DFT results

- tetragonal YTi2Ga4(101) surface (space group I4/mmm), d_slab = 8.3 Å: DFT (LDA) surface energy γ 1.61 J m⁻²
- rhombohedral WMoB4 (space group R3m): MACE-MPA-0 (machine-learned potential) Voigt–Reuss–Hill shear modulus 203.4 GPa, modulus of elasticity (Hill average) 509.4 GPa, elastic stiffness c11 625.9 GPa, elastic stiffness c12 159.4 GPa, elastic stiffness c13 221.8 GPa, elastic stiffness c33 625.0 GPa
- tetragonal NaScHgCd (space group P4mm): DFT (PBEsol) average volume per atom 22.5 Å3/atom
- orthorhombic TiW(100) surface (space group Cmmm), d_slab = 7.8 Å: EAM (force field) surface energy γ 2.25 J m⁻²
- tetragonal NaAlGe (space group P4/nmm): DFT (PBE) average volume per atom 21.8 Å3/atom; vs expt.: volume 21.46 Å³/atom (diffraction)
- rhombohedral Sb2STe2 (space group R3m), As substituting for Te (3-fold site), 25% As substitution: PBE+D3(BJ) unit-cell parameter a 4.056 angstrom, c-axis lattice parameter 28.23 angstrom, average distance from the dopant site to its 3 nearest neighbors 2.733 angstrom, volume change per atom -5.728 %
- Sr2VO4, (001) film, thickness ≈ 13 Å: DFT (r2SCAN) magnetic moment 0.14 μB per atom
- Si2CO2 (space group I-4m2), sheet, 3 layers: DFT (LDA) electron affinity χ 4.94 eV